Calculated properties

crystal; space group; case; functional; remark; result; experimental value
ZrVN2; R-3m; -; TPSS; -; "density of states within about 0.2 eV of the Fermi level 0.506 states/eV per atom; mean Fermi velocity 4.208 10⁵ m/s"; -
monoclinic MgZnSi2O6; C2/c, No. 15; sheared by +2.25% between the [100] and [010] axes; r²SCAN; -; "energy relative to the unstrained cell 1.153 meV/atom; shear stress 1.508 GPa"; -
CdCl2-type NiCl2; R-3m; -2% biaxial strain in the (0001) plane; LDA; without LO-TO splitting; highest zone-center phonon 283 cm-1; -
monoclinic Cd4S2SeTe; Cm, No. 8; -; MS2; -; computed band gap 0.78 eV; -
trigonal MoSnS3Se; P3m1, No. 156; -; r²SCAN; doubtful; density of states within about 0.2 eV of the Fermi level 0.165 states/eV per atom; -
monoclinic RbFeV2O7; P2/c, No. 13; -; PBE+U; -; formation energy -2.21 eV/atom; -
wurtzite GaAs; -; under biaxial strain of -1.5% in the (0001) plane; Tersoff (force field); -; "energy relative to the unstrained cell 4.501 meV/atom; mean in-plane stress, positive in tension -2.166 GPa"; -
4H-SiC; P6_3mc, No. 186; -; GW (G0W0 from PBE); -; computed band gap 3.07 eV; band gap = 3.27 eV (4H)
tetragonal WO3; P4/nmm, No. 129; -; PBE; -; "elastic constant C44 56.74 GPa; Poisson's ratio (Hill average) 0.256; longitudinal speed of sound in a polycrystal 6.421 km/s; transverse speed of sound in a polycrystal 3.679 km/s; elastic Debye temperature 500.9 K"; WO3 (phase not stated): Debye temperature = 380 K (1 to 55 K, calorimetric, heat capacity)
rhombohedral ZnTlGaO4; R3m, No. 160; in the unit cell of ZnTlAlO4; SevenNet-l3i5+D3(BJ) (machine-learned potential); -; "elastic constant C44 35.78 GPa; Poisson's ratio (Hill average) 0.400; longitudinal speed of sound in a polycrystal 5.381 km/s; transverse speed of sound in a polycrystal 2.193 km/s; elastic Debye temperature 322.7 K"; -
monoclinic SnGe3Si2N8; Pm, No. 6; under biaxial strain of +1% in the (010) plane; PBE; -; volume 12.8 Å³/atom; -
monoclinic ZrO2; -; under biaxial strain of -0.8% in the (100) plane; rigid-ion Morse (force field); -; volume 11.7 Å³/atom; unstrained ZrO2 (P21/c): volume = 11.72 Å³/atom (diffraction)
ZrVSiGe; Pmm2; -; PET-OMat-S (machine-learned potential); -; volume 16.5 Å³/atom; -
cubic Ga3AlN4; P-43m, No. 215; -; RPBE; without LO-TO splitting; highest zone-center phonon 671 cm-1; -
SnBi2Te4; -; 2D sheet; MACE-MPA-0 (machine-learned potential); -; lowest optical phonon at the zone centre (negative if imaginary) 25.67 cm⁻¹; -
trigonal Ga4AlBN6; P3m1, No. 156; -; r²SCAN; -; computed band gap 2.89 eV; -